compound & space group & system & theory & remark & result & experiment \\
\hline
tetragonal Ge$_2$NbMo$_2$Te$_5$ & I-42m & - & r²SCAN+rVV10 & - & E$_f$ -0.23 eV/atom & - \\
triclinic Na$_8$GaAl$_4$HSi$_6$BO$_{26}$F & P1 & - & r²SCAN & - & compression modulus 58 GPa & - \\
B2SO6 & C2 & (101) surface & r²SCAN+rVV10 & may be polar & surface energy σ 1.13 J/m² & - \\
cubic Zr$_3$Sb$_4$ & I-43d & - & r²SCAN+rVV10 & - & magnetization M 0.00 μB/atom & - \\
(3 1 1) cubic BaTa$_2$O$_6$ surface & Fm-3m & - & r²SCAN & - & ionization potential (IP) 6.70 eV & - \\
tetragonal KGa$_2$TiSbO$_8$ & P4$_2$/m & face: (1 2 2) & r²SCAN & - & average surface energy of the equilibrium crystal shape 0.69 J/m²; Wulff area fraction of the main facet family 74 %; Wulff shape flatness 1; elongation of the Wulff polyhedron 2.02; Wadell sphericity of the Wulff polyhedron 0.82; E$_{form}$ (5 nm NP) -2.164 eV/atom & - \\
L12 ScPt3 & Pm-3m & - & r²SCAN & - & shear modulus 97 GPa; modulus of elasticity 254 GPa & - \\
rhombohedral PbMn$_{13}$SeS$_{13}$ & R3 & - & r²SCAN, Reuss's bound at 300 K & - & r2SCAN Reuss-averaged bulk modulus at 300 K 73.9 GPa & - \\
rhombohedral Mg$_2$Pt$_3$O$_8$ & R-3m & - & r²SCAN & - & E$_f$ -1.34 eV/atom & - \\
monoclinic K$_3$CaHP$_2$O$_8$ & C2/m & - & HSE06 & - & calculated electronic band gap 6.91 eV & - \\
monoclinic Nb$_2$Ni$_7$ & C2/m & - & the RPA on formation and cohesion (on r²SCAN's orbitals) & - & E$_f$ (RPA) -0.20 eV/atom; RPA cohesive energy 5.05 eV/atom & - \\
(1 0 2) tetragonal Be$_2$GaPN$_4$ surface & I-42m & - & r²SCAN & - & surface energy σ 2.43 J/m² & - \\
Ni2Ga2Ge & P3m1 & (01-12) surface, no spin & r²SCAN & - & surface energy σ 1.17 J/m² & - \\
orthorhombic CuV$_2$O$_6$ & Pbcn & - & r²SCAN+U+rVV10 & - & density 4.88 g cm⁻³; formation energy with respect to competing phases 11 meV per atom & - \\
orthorhombic BaCu$_{11}$Al$_2$ & Ibam & - & r²SCAN & - & E$_f$ -0.10 eV/atom & - \\
half-Heusler HfIrBi & F-43m & (110) surface & r²SCAN & - & surface energy σ 1.50 J/m² & - \\
triclinic Cs$_6$Ta$_5$SbSi$_6$S$_{30}$ & P1 & - & HSEsol & - & calculated E$_g$ (with SOC) 1.58 eV; density 3.94 g cm⁻³; formation energy with respect to competing phases 23 meV per atom & - \\
orthorhombic LuCoGa & Pnma & - & r²SCAN & - & V/N 17.1 A^3/atom & - \\
(1 1 0) orthorhombic CdGeN$_2$ surface & Pna2$_1$ & - & r²SCAN & may be polar & surface energy σ 1.67 J/m² & - \\
(0 2 1) orthorhombic HfZr$_2$ surface & Cmcm & - & r²SCAN & - & WF 3.82 eV & - \\
(1 1 0) tetragonal ZrCu$_2$Si$_2$ surface & I4/mmm & - & r²SCAN & - & WF 4.56 eV & - \\
rhombohedral Ti$_{25}$N$_{26}$ & R-3m & - & r²SCAN & - & E$_f$ -1.88 eV/atom & - \\
(0 1 1) orthorhombic Hf$_6$N surface & Pmma & - & r²SCAN & - & WF 3.87 eV & - \\
HgSn15S16 & Cmc21 & interstitial H & the study of a defect (r²SCAN+rVV10, against HSE06's band edges) & - & defect formation energy at mid-gap under the most favorable growth conditions 0.70 eV & - \\
hexagonal Ba$_2$AlNbO$_6$ & P6$_3$mc & - & HSE06 & - & calculated E$_g$^dir 4.35 eV; calculated E$_g$ (with SOC) 4.34 eV & - \\
monoclinic Li$_{11}$Mg$_2$Ga$_5$Al$_6$O$_{24}$ & C2/m & - & G0W0 with spin-orbit coupling & - & calculated electronic band gap 8.11 eV & - \\
orthorhombic MnUO$_4$ & Cmmm & - & r²SCAN+U & - & compression modulus 137 GPa & - \\
hexagonal BaSnO$_3$ & P6$_3$/mmc & - & HSE06 & - & calculated E$_g$^dir 2.91 eV; calculated E$_g$ (with SOC) 2.91 eV & BaSnO3 (cubic perovskite, Pm-3m): smallest direct gap 3.1 eV (single crystal, optical transmission); BaSnO3 (perovskite, Pm-3m): band gap 3.0 eV (approximate) \\
(1 1 -2) monoclinic Ca$_2$VWO$_6$ surface & P2$_1$/c & - & r²SCAN+U & - & surface energy σ 1.43 J/m² & - \\
(0001) rhombohedral TlIn$_5$Hf$_2$(BO$_3$)$_8$ surface & R-3 & - & r²SCAN & - & ionization potential (IP) 6.46 eV & - \\
TaNb2O6 & P42/mnm & - & r²SCAN & - & calculated electronic band gap 0.00 eV & - \\
3R-CuCrO$_2$ & - & - & r²SCAN+U & - & shear modulus 61 GPa; modulus of elasticity 165 GPa & - \\